GaZr [P-6m2] / PBE / V/N 20.1 Å³ per atom [expt.: GaZr (I41/amd): volume 19.20 Å³/atom (diffraction)]
ordered Ga2P0.5Sb0.5Bi [I-42m, No. 121], at a pressure of 2 GPa / PBEsol / V/N 26.6 Å³ per atom
ordered ZrGeSe0.5S0.5 [P4mm, No. 99] / PET-OMAD-S (machine-learned potential) / V/N 18.0 Å³ per atom
Cu3TaTe3Se [R3m, No. 160], +2.4% (10-10) biaxial strain / PBEsol / V/N 25.2 Å³ per atom